{"compound": "NbZr3C4", "space_group": "Pmmm", "method": "MACE-MPA-0 (machine-learned potential)", "volume per atom [Å³/atom]": 12.7}
{"compound": "GeBiTe3", "space_group": "R-3", "method": "PET-OMat-S+D3(BJ) (machine-learned potential)", "volume per atom [Å³/atom]": 32.1}
{"compound": "LiF (lithium fluoride)", "space_group": "P63/mmc, hexagonal", "expt.": "LiF (Fm-3m): volume 8.17 Å³/atom (diffraction)", "method": "mBEEF", "volume per atom [Å³/atom]": 9.2}
{"compound": "Al6 Hf2 Ti3 Zr1", "space_group": "C2/m, monoclinic", "method": "DFT-PBEsol", "volume per atom [Å³/atom]": 17.1}
{"compound": "Cu1 In1 O6 Si2", "space_group": "R32, rhombohedral", "method": "SG4", "volume per atom [Å³/atom]": 8.8}
{"compound": "Cd5 Hg1 Se6", "space_group": "P31m, trigonal", "method": "Stillinger-Weber (force field)", "volume per atom [Å³/atom]": 27.8}
{"compound": "WC-type MoN", "space_group": "P-6m2", "expt.": "MoN (P63mc): volume 10.01 Å³/atom (diffraction)", "method": "DFT-PBEsol", "volume per atom [Å³/atom]": 9.9}
{"compound": "Cd1 Mg2 Se1 Te3 Zn1", "space_group": "Amm2, orthorhombic", "method": "DFT-r2SCAN", "volume per atom [Å³/atom]": 31.0}
{"compound": "ordered Mg0.5Zn0.5Te", "space_group": "P-4m2, tetragonal", "system": "-0.75% (001) biaxial strain", "method": "DFT-PBEsol", "volume per atom [Å³/atom]": 30.3}
{"compound": "MgCd7O8", "space_group": "P3m1", "method": "PET-OMat-S (machine-learned potential)", "volume per atom [Å³/atom]": 16.4}
{"compound": "Ca1 Hg2 Mg2", "space_group": "I4/mmm, tetragonal", "method": "DFT (LDA)", "volume per atom [Å³/atom]": 22.7}
{"compound": "Pb2Si3C3", "space_group": "Pm", "method": "rVV10", "volume per atom [Å³/atom]": 17.1}
{"compound": "C2 Ti1 W1", "space_group": "R-3m, rhombohedral", "method": "DFT-HSE06", "volume per atom [Å³/atom]": 10.0}
{"compound": "ordered Ge0.25Si0.75", "space_group": "P-4m2, tetragonal", "system": "at a pressure of 1 GPa", "method": "GFN1-xTB (tight binding)", "volume per atom [Å³/atom]": 22.3}
{"compound": "C4 Hf1 Nb2 Ta1", "space_group": "P2/m, monoclinic", "method": "DFT-r2SCAN", "volume per atom [Å³/atom]": 11.5}
{"compound": "Au1 Nb7", "space_group": "P4/mmm, tetragonal", "method": "r²SCAN+SOC", "volume per atom [Å³/atom]": 17.9}
{"compound": "Al2CO (aluminum monoxycarbide)", "space_group": "P-4m2, tetragonal", "system": "-1% (001) biaxial strain", "method": "DFT (LDA)", "volume per atom [Å³/atom]": 10.8}
{"compound": "Hg1 In4 P4 Se1", "space_group": "R3m, rhombohedral", "method": "DFT-r2SCAN", "volume per atom [Å³/atom]": 26.4}
{"compound": "C5 Mo2 Nb1 W2", "space_group": "P3m1, trigonal", "method": "DFT-PBEsol", "volume per atom [Å³/atom]": 10.4}
{"compound": "Ba1 Ca1 Se4 Sr2", "space_group": "P2/m, monoclinic", "system": "uniaxial [100] strain of -2%", "method": "DFT-r2SCAN", "volume per atom [Å³/atom]": 30.9}
{"compound": "L21 TiCu2Al", "system": "uniaxial [110] strain of +1.5%", "expt.": "unstrained TiCu2Al (Fm-3m): volume 13.66 Å³/atom (diffraction)", "method": "EAM (force field)", "volume per atom [Å³/atom]": 14.5}
{"compound": "Al1 Ga2 In1 Sb4", "space_group": "I-4, tetragonal", "method": "PET-OMAD-S (machine-learned potential)", "volume per atom [Å³/atom]": 30.1}
{"compound": "Ba1 Ca2 O3", "space_group": "Immm, orthorhombic", "method": "DFT-PBEsol", "volume per atom [Å³/atom]": 16.0}
{"compound": "La4 O12 Ti3", "space_group": "R-3, rhombohedral", "system": "+2.4% (11-20) biaxial strain", "expt.": "unstrained La4 O12 Ti3 (R-3): volume 12.33 Å³/atom (diffraction)", "method": "DFT-PBEsol", "volume per atom [Å³/atom]": 12.4}